| crystal | space group | case | theory | remark | result | experiment |
|---|---|---|---|---|---|---|
| Sn4Au2Pt | C2/m, monoclinic | - | r²SCAN+rVV10 | - | second-largest principal plasma energy ħω_p as a fraction of the largest 0.85; integrated solar absorptance A_sol of an optically flat surface 30 %; visible light transmittance of a film 10 nm thick 17 %; negative of the ratio of the real to the imaginary part of the permittivity at 633 nm 0.39; reflectance at 633 nm 67 %; polarised reflectance contrast ΔR at 633 nm 11 points | - |
| chalcopyrite cadmium tin phosphide | - | - | HSE | - | minimum vertical separation between the two lowest conduction bands near the CBM (HSE06, up to 5 eV) 0.92 eV | - |
| WSc2O6 | P321, trigonal | - | HSE | - | calculated minimum direct energy gap 4.67 eV | - |
| CaSb3O6 | R-3, rhombohedral | - | r²SCAN+rVV10 | - | spectral width of the hyperbolic region 0.30 eV; C* (CIE L*C*h) 6; CIELAB L* 43; CIE a* 6; b* color value (+ yellow, − blue) 1; minimum plasma energy over polarizations 0.95 eV | - |
| Be2MgTe3 | Cmc21, orthorhombic | - | r²SCAN | - | calculated E_gap 2.9 eV | - |
| InLaO(101) surface | P4/nmm, tetragonal | - | r²SCAN+rVV10 | - | work function Φ 2.8 eV | - |
| ZrGd2O5 | Cmcm, orthorhombic | - | HSE | - | calculated minimum direct energy gap 5.59 eV | - |
| GaZr2(312) surface | I4/mcm, tetragonal | - | r²SCAN | - | work function Φ 3.8 eV | - |
| Mn2PrSi2(105) surface | I4/mmm, tetragonal | - | r²SCAN | - | work function Φ 3.6 eV | - |
| PdMgCsF5 | Imma, orthorhombic | - | r²SCAN+rVV10 | - | density 4.75 g cm⁻³; formation energy with respect to competing phases 22 meV per atom; cohesive energy (E_coh) 4.22 eV/atom | - |
| AgNa4F5(105) surface | Immm, orthorhombic | - | r²SCAN | - | γ_surf 0.3 J m-2 | - |
| Sc5P2S4 | C2/m | spin-orbit: if heavy | phonons alone in r²SCAN, at 300 K | - | electron-phonon resistivity ρe-ph at T = 300 K 26.39 μΩ-cm; electron λ_mfp (300 K, r2SCAN, any SOC correction applied) 12.5 nm | - |
| SnCd2GeP4 | I-4, tetragonal | - | HSE | - | calculated E_gap 1.4 eV | - |
| Ir2CaP2 | P3221, trigonal | temperature: 600, carriers: electrons, doping: 19 | AMSET, without screening, in r²SCAN with spin-orbit coupling | - | AMSET-calculated electron mobility μe at 600 K 27 cm² V⁻¹ s⁻¹; Seebeck coefficient calculated with AMSET at 600 K and an electron concentration of 10¹⁹ cm⁻³ -231 μV K⁻¹; AMSET-calculated power factor (PF) at 600 K, maximised over electron concentration 72.3 μW/(cm K²) | - |
| TaRhGa | Pnma | - | r²SCAN | - | magnetic moment 0.0 μB per atom | - |
| YMoF6 | R-3 | - | r²SCANh | - | V/N 19 Å^3/atom | - |
| trirutile WV2O6 | - | - | r²SCAN+U | - | bulk modulus 226 GPa | - |
| Al4Sc5 | P63/mcm, hexagonal | - | GGA-PBEsol | - | electron-phonon resistivity at 300 K 139 μΩ-cm | - |
| ZnMg2Te3 | Imm2, orthorhombic | - | r²SCAN+rVV10 | - | V/N 32 Å^3/atom | - |
| Ho2S(201) surface | Pnma, orthorhombic | - | r²SCAN | - | γ_surf 1.1 J m-2 | - |
| Ta5ZrC6 | C2/m, monoclinic | - | r²SCAN | - | density 12.99 g cm⁻³; formation energy with respect to competing phases 1 meV per atom; cohesive energy (E_coh) 8.35 eV/atom; density of states at the Fermi energy 0.30 per eV per atom | - |
| hexagonal yttrium indium oxide | P63cm, hexagonal | - | r²SCANh | - | V/N 14 Å^3/atom | volume = 13.86 Å³/atom (diffraction) |
| BaTa2O3(PO4)2 | R-3c | temperature: 300, mass of: Ta, mass: 92.9 | Boltzmann equation in r²SCAN, with Ta's mass set to 92.9 | - | r2SCAN Boltzmann-transport lattice thermal conductivity κ_lat at 300 K, averaged over x, y and z, with the mass of one element artificially changed 1.77 W/(m·K); phonon thermal conductivity κph in the highest-κ direction at 300 K, from the Boltzmann equation with r2SCAN and a modified mass for one element 2.00 W/(m·K); smallest principal component of the lattice thermal conductivity tensor at 300 K from the Boltzmann transport equation with r²SCAN and a modified mass for one element 1.31 W/(m·K); ratio of κph along the most conductive direction to that along the least conductive at 300 K with one element assigned a different mass (Boltzmann transport, r²SCAN meta-GGA) 1.53; mean phonon thermal conductivity of the isotopically pure crystal at 300 K from the Boltzmann transport equation in r2SCAN, with the mass of one element altered 1.78 W/(m·K); mean relative phonon linewidth at 300 K (BTE, r2SCAN, one element's mass changed) 3.01 % | - |
| Pt2Sm2O7 pyrochlore | - | - | HSE | 4f levels left out | calculated minimum direct energy gap 3.31 eV | - |